Calculated properties

Crystal & Symmetry & Case & Method & Remark & Result & experiment \\
\hline
La₂AuSi & Pmmm & - & DFT-PBEsol & - & bulk modulus 70 GPa & - \\
P4SeTe5 & C2/m & - & r2SCAN+SOC & doubtful & density of states within about 0.2 eV of the Fermi energy 0.355 states/eV per atom & - \\
MgS & P4₂/mnm & biaxial ε∥ = +2%, (110) plane & DFT (r2SCAN) & without LO-TO splitting & ω_max(Γ) 359 cm^-1 & unstrained MgS (Fm-3m): highest zone-centre phonon 240 cm⁻¹ (infrared spectroscopy) \\
CTe₂ & R3̄c & - & r2SCAN+D3(BJ) & without LO-TO splitting & ω_max(Γ) 1142 cm^-1 & - \\